Simulation summary

formula  space group  system  functional  remark  calculated minimum direct band gap [eV]  expt.
K2TaNbO6  Fm-3m  at 2.5 GPa  DFT (PBE)  -  1.939  -
BaAl2HfO6  P4/mmm  on the lattice of PbAl2HfO6  HSE06@PBE  -  4.453  -
alpha-Si3N4  -  biaxially strained by -3% in the (0001) plane  DFT (PBE)  -  5.209  unstrained Si3N4 (P31c): optical gap = 5.6 eV (powder, diffuse reflectance edge)
M'-YTaO4  -  biaxially strained by -1.5% in the (001) plane  HSE06@PBE  -  6.391  unstrained YTaO4 (C2/c): optical gap = 5.0 eV (single crystal, absorption edge from Tauc plots of polarized transmittance)
ScAlO3  No. 160  -  HSE06 hybrid DFT  -  6.066  -
Cd2PCl  -  2D sheet, uniaxial strain ε_yy = +1.6%, y in-plane and ⊥ shortest lattice vector  PBE+D3  doubtful: the gap is so narrow that the bands may be crossed or inverted  0.078  -
HfGe2TiO8  No. 12  with the lattice vectors of HfZr2TiO8  r²SCAN0  -  3.412  -
La2BiAl3O9  No. 164  -  DFT (PBE)  -  2.873  -
HfPtS2Se2  No. 6  [010] axis strained by -3%, remaining dimensions unchanged  DFT-LDA  -  0.399  -
In3PAs2  No. 25  biaxially strained by +1% in the (001) plane  HSE06 hybrid DFT  -  0.565  unstrained In3PAs2 (alloy, F-43m): band gap = 0.7 eV (0 K, transmission edge and photoluminescence)
KLaHf2O6  No. 25  -  HSE06 hybrid DFT  -  5.394  -
GeSi5  Imm2  +3% uniaxial strain along [001], other dimensions held  GW (G₀W₀@PBE)  -  1.649  -
ZrSiO4  No. 65  -  GW (G₀W₀@PBE)  -  3.215  -
trigonal Y2O2S  -  -  GW (G₀W₀@PBE)  -  4.779  -
Pb2AsNbO6  No. 25  -  HSE06 hybrid DFT  -  1.485  -
MgCdS2  R-3m  -  HSE06@PBE  -  2.514  -
Mg4TeSe3  R3m  -  RPBE  -  1.690  -
HfMoO5  No. 6  biaxially strained by -0.75% in the (001) plane  PW91  -  0.875  -
LiBiTeO6  No. 74  -  HSE06@PBE  -  1.711  -
KLaO2  R-3m  +2.4% biaxial strain in the (10-10) plane  DFT (PBE)  -  3.803  -
SiO2  C2  -1% uniaxial strain along [010]  DFT (PBEsol)  -  5.770  unstrained SiO2 (P42/mnm): optical gap = 8.75 eV (single crystal, 290 K, optical absorption threshold)
K3Ca2SbO6  No. 70  [010] axis strained by -3.6%, remaining dimensions unchanged  DFT (PBEsol)  -  3.134  -
SrAl2TiO6  No. 123  -  TPSS  -  0.990  -
TaNb2BiO10  No. 38  with the lattice vectors of TaNb2VO10  HSE06 hybrid DFT  -  3.492  -
SbInSe2Te  -  sheet, on the lattice of SbGaSe2Te  HSE06 hybrid DFT  -  1.620  -
Pb2P2O7  No. 14  -  HSE06@PBE  -  5.190  -
zinc blende ZnS  No. 216  biaxially strained by +1% in the (001) plane  DFT-LDA  -  2.046  unstrained ZnS (zincblende, F-43m): band gap = 3.68 eV (300 K)
ferroelectric LiTaO3  No. 161  biaxially strained by -1.2% in the (11-20) plane  HSE06@PBE  -  5.735  unstrained LiTaO3 (R3c): smallest direct gap = 4.9 eV (298 K)
ZrS2  -  sheet, on the lattice of ZrSe2  HSEsol  -  2.588  -
LaY2LuO6  Pm  +2.25% shear strain between [001] and [010]  DFT (PBEsol)  -  4.033  -
Mg2Zn2S3Se  No. 38  -  DFT (PBE)  -  2.097  -
W3MoS8  No. 25  biaxially strained by +0.8% in the (010) plane  HSE06@PBE  -  2.016  Mo0.25W0.75S2 (alloy, P63/mmc): band gap = 2.27 eV (1 layer, 300 K, scanning tunnelling spectroscopy)